DFT results

crystal & symmetry & case & theory & remark & result & experimental value \\
\hline
anatase titanium(IV) oxide & - & +1% biaxial strain in the (001) plane & GFN1-xTB (tight binding) & - & energy relative to the unstrained cell 1.329 meV/atom; mean in-plane stress, positive in tension 2.088 GPa & - \\
monoclinic Au$_{5}$Cu$_{3}$Sn$_{8}$ & P2/m & +1% uniaxial strain along [001] & GGA-PBEsol & - & lattice constant a 7.434 Å; lattice constant b 4.204 Å; lattice constant c 10.74 Å; density 10.52 g/cm³; mean distance to the nearest neighbour 2.696 Å; shortest distance from Au to its first shell of neighbours 2.584 Å & - \\
natrite (disodium carbonate) & - & -0.75% biaxial strain in the (001) plane & GGA-PBE & - & volume 12 Å³ per atom & unstrained Na2CO3 (C2/m): volume = 11.39 Å³/atom (110 K, diffraction) \\
trigonal Pb$_{2}$SSe & P3m1 & - & PET-MAD-S 1.6 (machine-learned potential) & - & formation energy -0.6 eV per atom & - \\
zinc-blende indium monoarsenide & F$\bar{4}$3m & -2.4% biaxial strain in the (001) plane & GGA-PBE & - & lowest optical phonon at the zone centre (negative if imaginary) 204.2 cm⁻¹ & - \\
trigonal elemental selenium & - & +2.4% biaxial strain in the (0001) plane, other dimensions held & r2SCAN+D3(BJ) & - & calculated smallest direct gap 1.359 eV & unstrained Se (P3221): smallest direct gap = 1.95 eV (at an unstated temperature) \\
rhombohedral MgCdPbGeO$_{6}$ & R3 & - & GGA-PBEsol & - & hole mass (harmonic mean over directions) 1.845 m_e & - \\
hexagonal Co$_{4}$SiGe & P$\bar{6}$m2 & - & GGA-PBE & - & density of states within about 0.2 eV of the Fermi level 0.987 states/eV per atom & - \\
monoclinic CuInTe$_{2}$ (copper indium ditelluride) & C2/m & - & GGA-PBE & - & density of states within about 0.2 eV of the Fermi level 0.659 states/eV per atom; mean Fermi velocity 5.727 10⁵ m/s & - \\
cubic InAlO$_{3}$ & Pm$\bar{3}$m & on the lattice of YAlO3 & GGA-PBE & - & density of states within about 0.2 eV of the Fermi level 0.267 states/eV per atom & - \\
TiNb2TaC4 & P2/m & - & PET-MAD-S 1.6 (machine-learned potential) & - & shear modulus (Hill average) 165.3 GPa; Young's modulus (Hill average) 402.0 GPa; Poisson's ratio (Hill average) 0.216; longitudinal speed of sound in a polycrystal 7.213 km/s; transverse speed of sound in a polycrystal 4.342 km/s; elastic Debye temperature 643.7 K & - \\
Sb2SSeI2 & Pmn21 & - & PET-MAD-S 1.6+D3(BJ) (machine-learned potential) & - & lowest optical phonon at the zone centre (negative if imaginary) 26.63 cm⁻¹ & - \\
GaSe (gallium monoselenide) & - & sheet & GGA-PBE & - & electron affinity 4.0 eV & - \\
cubic BeF$_{2}$ (beryllium difluoride) & Fm$\bar{3}$m & - & GGA-PBEsol & doubtful: it includes the strain energy of another functional's geometry & energy relative to the P3121 structure 836.1 meV/atom & - \\
monoclinic GaTaN$_{2}$O & C2/m & - & GGA-PBEsol & - & volume 12 Å³ per atom & - \\
Ge3C & P3m1 & - & TPSS & - & density of states within about 0.2 eV of the Fermi level 0.274 states/eV per atom & - \\
gallium(III) antimonide-I & - & +1% uniaxial strain along [111] & GGA-PBE & - & energy relative to the unstrained cell 0.653 meV/atom; uniaxial stress, positive in tension 0.837 GPa & - \\
orthorhombic SrPbZr$_{2}$O$_{6}$ & Pmm2 & +1.6% biaxial strain in the (010) plane & GW (G0W0@PBEsol) & - & calculated smallest direct gap 4.530 eV & - \\
orthorhombic Al$_{5}$P$_{4}$As & Imm2 & -3% uniaxial strain along [100] & GGA-PBEsol & doubtful & static dielectric constant 11 & - \\
monoclinic In$_{2}$TeSe & Cm & - & PBE+D3(BJ) & - & formation energy -0.4 eV per atom & - \\
rhombohedral Ta$_{3}$Nb$_{3}$Pb$_{2}$ & R32 & +2.4% biaxial strain in the (0001) plane & PET-OMAD-S (machine-learned potential) & - & volume 19 Å³ per atom & - \\
trigonal CdZn$_{2}$O$_{3}$ & P3m1 & - & vdW-DF-C09 & - & formation energy -1.4 eV per atom & - \\
tetragonal Sr$_{2}$ZrNbO$_{6}$ & P4/mmm & - & SevenNet-l3i5 (machine-learned potential) & - & shear modulus (Hill average) 69.78 GPa; Young's modulus (Hill average) 182.0 GPa; elastic constant C11 311.7 GPa; elastic constant C12 79.17 GPa; elastic constant C13 76.51 GPa; elastic constant C33 304.7 GPa & - \\
tetragonal PtNiSi$_{2}$ & P4mm & - & r²SCAN & - & density of states within about 0.2 eV of the Fermi level 0.236 states/eV per atom; mean Fermi velocity 6.004 10⁵ m/s & - \\